Within r2SCAN+rVV10, Na2RbCs3As2 (space group P3m1, #156) is found to have an electrons per atom (filled shells, As 4p) of 4.7 and a band centre from the valence band top (filled shells, As 4p) of -0.38 eV.
Rh3B2 (space group Fdd2, #43) was studied in DFT (r2SCAN), where its resistivity times mean free path along worst axis equals 11.6 ×10⁻¹⁶ Ω m².
MnNiP2 (space group Pmc21) was studied in DFT (r2SCAN), where its resistivity times mean free path along worst axis equals 64.5 ×10⁻¹⁶ Ω m².
Within r2SCAN+rVV10, Sn-119 Moessbauer spectrometry of SnLa3O (space group C2/m, #12) is found to have an isomer shift against CaSnO3 or SnO2 (Sn) of 1.85 mm/s, a quadrupole splitting (Sn) of -0.55 mm/s, a field gradient Vzz (Sn) of 6.24 ×10²¹ V/m² and a field gradient's asymmetry (Sn) of 0.62.
Within DFT (r2SCAN), Ta6W5Ir (space group Immm) is found to have a permittivity at 633 nm (ε1) of -2.8 and a permittivity at 633 nm (ε2) of 25.
Within DFT (r2SCAN), Pt4NiCo (space group P4/mmm, #123) is found to have an electrons per atom (filled shells, Co 3d) of 7.6, a band centre from the Fermi level (filled shells, Co 3d) of -2.87 eV, an electrons per atom (filled shells, Ni 3d) of 8.7, a band centre from the Fermi level (filled shells, Ni 3d) of -2.36 eV, an electrons per atom (filled shells, Pt 5d) of 9.0 and a band centre from the Fermi level (filled shells, Pt 5d) of -3.51 eV.
Within DFT (r2SCAN), Al2AgY (space group R-3m, #166) is found to have an interband ε2 (3 eV) of 15 and an interband ε2 (5 eV) of 6.7.
Ga3PtSc3 (space group C2/m, #12) was studied in DFT (r2SCAN), where its electrons per atom (filled shells, Ga 4p) equals 2.6 and its band centre from the Fermi level (filled shells, Ga 4p) equals -2.47 eV.
Within DFT (r2SCAN), ZnRh2Ti3 (space group P-3m1, #164) is found to have an interband ε2 (3 eV) of 16 and an interband ε2 (5 eV) of 11.
post-perovskite MgGeO3 was studied in DFT (r2SCAN), where its bulk modulus equals 189 GPa. In the lab, MgGeO3 (ilmenite, R-3) shows a bulk modulus of 195 GPa.
Nd3Tl5 (space group Cmcm) was studied in DFT (r2SCAN), where its width of hyperbolic range equals 0.00 eV and its mean interband ε2 from 800 to 2500 nm equals 39.
BeCN2 (space group Cm) was studied in r2SCAN+rVV10, where its bulk over shear modulus equals 1.55, its longitudinal sound speed equals 9.86 km/s, its transverse sound speed equals 5.81 km/s, its mean sound speed equals 6.44 km/s, its Debye temperature equals 926 K and its minimum lattice thermal conductivity equals 2.8 W/(m K).
Zn15Cu4Ni (space group P4/mmm, #123) was studied in DFT (r2SCAN), where its mean Bader basin volume (Ni) equals 13.1 Å³, its mean Bader basin volume (Cu) equals 13.2 Å³ and its mean Bader basin volume (Zn) equals 12.9 Å³.
Within r2SCAN+U, Mn2MgF6 (space group P42/mnm, #136) is found to have a hole mass (in the ab plane) of 2.9 m_e and a hole mass (along c) of 30 m_e.
AlNiPt2 (space group Fm-3m, #225) was studied in DFT (r2SCAN), where its interband ε2 (3 eV) equals 16 and its interband ε2 (5 eV) equals 6.0.
Within r2SCAN+U+rVV10, UCrI6 (space group C2/m, #12) is found to have an electron mass (along c) of 1.1 m_e and an electron mass (along b) of 26 m_e.